crystal; symmetry; case; observed; theory; result
Al7Te10; R32; -; a = 14.395, c = 17.932 Å (crystal structure determination); PBEsol; "lattice constant a 14.41 Å; lattice constant c 17.89 Å; density 4.540 g/cm³; mean distance to the nearest neighbour 2.608 Å; shortest distance from Al to its first shell of neighbours 2.564 Å; longest distance from Al to its first shell of neighbours 2.681 Å"
Co2AgCu; P2/m; +0.75% biaxial strain in the (001) plane; -; PBEsol; "lattice constant a 4.420 Å; lattice constant b 2.610 Å; lattice constant c 4.538 Å; density 9.660 g/cm³; mean distance to the nearest neighbour 2.567 Å; shortest distance from Cu to its first shell of neighbours 2.567 Å"
413 MAX phase Ti4AlN3; -; -; a = 2.991, c = 23.4 Å (hexagonal), density 4.7 g/cm³ (413 MAX phase); PBE; "lattice constant a 2.995 Å; lattice constant c 23.47 Å; density 4.745 g/cm³; mean distance to the nearest neighbour 2.186 Å"
SnGe3S2Se2; Pm; -; -; rev-vdW-DF2; "lattice constant a 4.450 Å; lattice constant b 3.847 Å; lattice constant c 10.91 Å; density 4.965 g/cm³; mean distance to the nearest neighbour 2.534 Å; β of the conventional cell 90.01 °"
In2TeS; Ama2; -; -; LDA; "lattice constant a 6.703 Å; lattice constant b 11.35 Å; lattice constant c 11.21 Å; density 6.065 g/cm³; mean distance to the nearest neighbour 2.752 Å"
Ho9Fe5Si8; Immm; -; -; PBE; "lattice constant a 4.115 Å; lattice constant b 8.916 Å; lattice constant c 22.25 Å"
Rb2K2Co3O5; P-1; -; -; PBE+U; "lattice constant a 6.165 Å; lattice constant b 8.761 Å; lattice constant c 8.927 Å"
WMoN2; P-3m1; (0001) in-plane biaxial strain of +3.6%; -; PBEsol; "lattice constant a 2.929 Å; lattice constant c 5.572 Å; density 12.35 g/cm³; mean distance to the nearest neighbour 2.188 Å; shortest distance from W to its first shell of neighbours 2.184 Å; longest distance from W to its first shell of neighbours 2.184 Å"